Experiment gives TiNi (P21/m) a volume of 13.69 Å³/atom (diffraction). Calculations on hexagonal TiNi [P6̄m2] with PET-MAD-S 1.6 (machine-learned potential) yield an average volume per atom of 13.3 Å³ per atom. Calculations on CsNa3S2 [C2/m] with DFT (PBEsol) yield a formation energy per atom of -1.03 eV atom⁻¹. Calculations on orthorhombic HfZr₂TiO₈ [C222] with DFT (PBE) yield a formation energy per atom of -3.34 eV atom⁻¹. With PET-OMat-S (machine-learned potential), we obtain for tetragonal Cu₃Al [P4/mmm] a lowest optical phonon frequency at Γ (imaginary shown as negative) of 148.3 cm⁻¹. When unstrained Be12V (I4/mmm) is measured, a = 7.251, c = 4.186 Å (X-ray diffraction) and the density is 2.35 g/cm³. With DFT (PBEsol), we obtain for tetragonal Be₁₂V [I4/mmm] (biaxial ε∥ = +1%, (001) plane) a unit-cell parameter a of 7.291 Å, a c-axis length of 4.137 Å, a ρ of 2.403 g cm⁻³, a ⟨dNN⟩ of 2.161 Å, a minimum first-shell coordination distance d_min of V of 2.544 Å and a d_max from V to its first coordination shell of 2.777 Å. As measured, CuS (P63/mmc) has a highest zone-centre phonon of 475 cm⁻¹ (film, Raman spectroscopy). Calculations on tetragonal CuS [P4₂/mmc] (at a pressure of 5 GPa) with DFT (PBE) (remark: without LO-TO splitting) yield an ω_max(Γ) of 354 cm⁻¹. Calculations on rhombohedral Co₂Au₃ [R3̄m] with DFT (PBE) yield a calculated band gap of 0.00 eV. Calculations on monoclinic SiC [Pm] with AM05 yield a density of states within about 0.2 eV of the Fermi energy of 0.208 states/eV per atom. With vdW-DF-cx, we obtain for tetragonal Cu₂PF [P4̄m2] (remark: doubtful: it relaxed to a cell whose proportions differ from the given one's by over 8%) a lowest optical phonon frequency at Γ (imaginary shown as negative) of 64.19 cm⁻¹. With DFT (PBE), we obtain for tetragonal MnFePdNi₅ [P4/mmm] a density of states within about 0.2 eV of the Fermi energy of 0.667 states/eV per atom, a spin polarization near the Fermi level of -38.75 % and a max. atomic spin moment ms of 3.445 μB. Experimentally, unstrained Ge (diamond type, Fd-3m) has a highest zone-centre phonon of 301 cm⁻¹ (Raman scattering). With DFT (PBEsol), we obtain for 4H-Ge (biaxial ε∥ = -4.5%, (0001) plane) (remark: without LO-TO splitting) an ω_max(Γ) of 306 cm⁻¹. With SevenNet-0 (machine-learned potential), we obtain for hexagonal Y₂ScAlO₆ [P6̄m2] a lowest optical phonon frequency at Γ (imaginary shown as negative) of 97.14 cm⁻¹. In the lab, SrNbO3 (Pnma) shows a volume of 13.07 Å³/atom (diffraction). Calculations on cubic perovskite SrNbO₃ with r2SCAN meta-GGA yield an average volume per atom of 13.2 Å³ per atom. Calculations on tetragonal PbSnCdSe₃ [I4mm] (at a pressure of 8 GPa) with DFT (PBEsol) yield a unit-cell parameter a of 4.047 Å, a c-axis length of 16.97 Å, a ρ of 8.065 g cm⁻³, a ⟨dNN⟩ of 2.747 Å, a minimum first-shell coordination distance d_min of Cd of 2.703 Å and a d_max from Cd to its first coordination shell of 2.863 Å. Calculations on TlInAsBr [Fmmm] (+1.5% biaxial strain in the (001) plane) with DFT (PBE) yield a density of states within about 0.2 eV of the Fermi energy of 0.154 states/eV per atom, an energy difference ΔE with respect to the unstrained lattice of 1.853 meV atom⁻¹ and a mean in-plane stress σ∥ (positive = tensile) of 0.645 GPa. As measured, LaNbO4 (C2/c) has a volume of 13.95 Å³/atom (diffraction). With DFT (PBEsol), we obtain for orthorhombic LaNbO₄ [Cmmm] an average volume per atom of 14.5 Å³ per atom. Calculations on monoclinic MnPSe₃ [C2/m] with HSE06 hybrid DFT yield a net magnetization of 0.00 μB per atom. Calculations on cubic Li₆AsPO₈ [P23] with mBJ yield a harmonic mean of the directional hole effective masses of 2.323 m₀. With MACE-MPA-0+D3(BJ) (machine-learned potential), we obtain for BaAg2SnSe4 [I222] (-3% uniaxial strain along [001]) an energy difference ΔE with respect to the unstrained lattice of 2.460 meV atom⁻¹ and a tension-positive uniaxial stress of -1.032 GPa. Calculations on orthorhombic Li₂VOF₄ [Cmcm] with PBE+U yield an average volume per atom of 11.9 Å³ per atom. With DFT (PBEsol), we obtain for HgMgS2 [P63mc] a calculated band gap of 0.71 eV. Calculations on monoclinic Si₂GeO₆ [C2] (+1% uniaxial deformation along [010], cell otherwise fixed) with HSE06@PBE yield a calculated smallest direct gap of 6.775 eV. Calculations on zinc-blende MnSe [F4̄3m] with DFT (PBEsol) (remark: not the ground state) yield a density of states within about 0.2 eV of the Fermi energy of 0.461 states/eV per atom, an average Fermi velocity of 2.148 10⁵ m/s, a spin polarization near the Fermi level of -39.01 % and a max. atomic spin moment ms of 4.295 μB. With r²SCAN+rVV10, we obtain for aurivilliusite (Hg₂OI) (under uniaxial strain of +1.6% in the [100] direction) a calculated smallest direct gap of 1.147 eV.